DFT results

ordered W0.8Mo0.2 in #166 (+2% isotropic strain within the (0001) plane) was studied in GGA-PBEsol, where its density of states within about 0.2 eV of the Fermi level equals 0.468 states/eV per atom, its energy relative to the unstrained cell equals 20.07 meV/atom and its mean in-plane stress, positive in tension equals 10.10 GPa.
Within PET-OMat-S (machine-learned potential), In3AlAsSb3 in R3m is found to have a volume of 26 Å³ per atom.
Se in #12 (at 2 GPa) was studied in PBE+D3, where its mean Fermi velocity equals 6.406 10⁵ m/s.
Within GFN1-xTB (tight binding), In6PAs5 in #156 (biaxially strained by +2.4% in the (0001) plane, cell otherwise fixed) (remark: without LO-TO splitting) is found to have a top optical phonon of 316 cm⁻¹.
PdNiSn2 in P21/m was studied in DFT-LDA, where its energy of formation equals -0.3 eV per atom.
Within HSE03, VAsBr in #65 (at 1 GPa) is found to have a net moment of 0.0 μB per atom.
Within GGA-PBEsol, ordered Hf0.5Zr0.5O2 in #115 (uniaxially strained by +3.6% along [001]) is found to have a lowest optical phonon at the zone centre (negative if imaginary) of 69.59 cm⁻¹ and a mean electronic relative permittivity of 5.284.
tetragonal Ni2BaAs2 in #139 (under uniaxial strain of +2.4% in the [110] direction, other dimensions fixed) was studied in GGA-PBE, where its calculated band gap equals 0.0 eV. In the lab, unstrained Ni2BaAs2 (I4/mmm) shows a band gap of 0 eV (metallic, no gap).
Within r²SCAN, ordered Mg0.25Zn0.75O in #156 (+0.8% isotropic strain within the (0001) plane) is found to have a strain normal to the (0001) plane of -0.841 %.
Within WC, FeNaAs in #129 (uniaxially strained by +2% along [001]) (remark: doubtful) is found to have a lowest optical phonon at the zone centre (negative if imaginary) of 136.3 cm⁻¹.
zinc-blende CuCl (uniaxially strained by +1% along [001]) was studied in GGA-PBEsol, where its lowest optical phonon at the zone centre (negative if imaginary) equals 166.7 cm⁻¹.
Within PET-OMAD-S (machine-learned potential), TaTiSi2 in #187 is found to have a volume of 15 Å³ per atom.
MgB2I8 in P-3m1 was studied in optB88-vdW, where its mean electron mass equals 0.41 electron masses.
Within PBE+D3(BJ), ordered GaSe0.5S0.5 in #156 (ordered, space group P3m1, 17% unlike pairs) is found to have a volume of 23 Å³ per atom.
PtPdSe4 in P21/c (-1% biaxial strain in the (010) plane) was studied in GGA-PBEsol, where its lattice constant a equals 5.674 Å, its lattice constant b equals 5.878 Å, its lattice constant c equals 7.730 Å, its density equals 7.954 g/cm³, its mean distance to the nearest neighbour equals 2.420 Å and its shortest distance from Pd to its first shell of neighbours equals 2.437 Å.
Within r²SCAN, an atomically thin sheet of TiWTe4 is found to have a work function of 5.1 eV.
Mg6SiSnGe in #44 (+2.4% isotropic strain within the (010) plane) was studied in PET-OMat-S (machine-learned potential), where its volume equals 24 Å³ per atom.
Within r²SCAN+D4, chalcopyrite CuGaSe2 in I-42d (+1.5% biaxial strain in the (001) plane) is found to have a calculated band gap of 0.6 eV. Measurements on unstrained CuGaSe2 (chalcopyrite, I-42d) find a band gap of 1.64 eV (direct).
Within r²SCAN+D3(BJ), LiNbO3-type ZnGeO3 in R3c is found to have a mean electron mass of 0.25 electron masses.
TaP in #109 (uniaxially strained by -2.4% along [100]) was studied in r²SCAN, where its lowest optical phonon at the zone centre (negative if imaginary) equals 140.9 cm⁻¹.
MgCd5S6 in #8 was studied in PET-OMat-S (machine-learned potential), where its volume equals 26 Å³ per atom.
Within rev-vdW-DF2, SnIn in #194 is found to have a density of states within about 0.2 eV of the Fermi level of 0.515 states/eV per atom.
MnNi2Sb in P4/mmm (P4/mmm order with 33% unlike pairs) was studied in GGA-PBEsol, where its density of states within about 0.4 eV of the Fermi level equals 0.620 states/eV per atom, its spin polarisation near the Fermi level equals 4.00 % and its largest spin moment on one atom equals 3.233 μB.
Hg3S2Se in #156 (at 2 GPa) was studied in DFT-LDA, where its calculated band gap equals 0.0 eV.
Within SCAN, SnSi2O6 in #5 (+2.4% isotropic strain within the (100) plane) is found to have a mean electron mass of 0.58 electron masses.
SnCu3 in #164 (at 2 GPa) was studied in GGA-PBE (remark: doubtful), where its mean Fermi velocity equals 9.330 10⁵ m/s.
Within r²SCAN, Ni3Pt2Fe2 in #139 is found to have a net moment of 1.3 μB per atom.
Within GGA-PBE, 24R-SiC in #160 (+0.8% isotropic strain within the (10-10) plane) is found to have a volume of 11 Å³ per atom. Measurements on unstrained SiC (24-layer polytype, R3m) find a volume of 10.37 Å³/atom (diffraction).
Within r²SCAN, Cd3SSeTe in P3m1 (-1.5% biaxial strain in the (0001) plane) is found to have a volume of 29 Å³ per atom.
WNb in #221 was studied in GGA-PBE, where its density of states within about 0.4 eV of the Fermi level equals 0.682 states/eV per atom and its energy relative to the Cmmm order equals 7.743 meV/atom.
InAsNi2O6 in #146 (same cell size and shape as InSbNi2O6) was studied in GGA-PBE, where its largest spin moment on one atom equals 1.451 μB.
ordered Ta1.5Nb1.5CN2 in #8 was studied in PET-OMat-S (machine-learned potential), where its volume equals 11 Å³ per atom.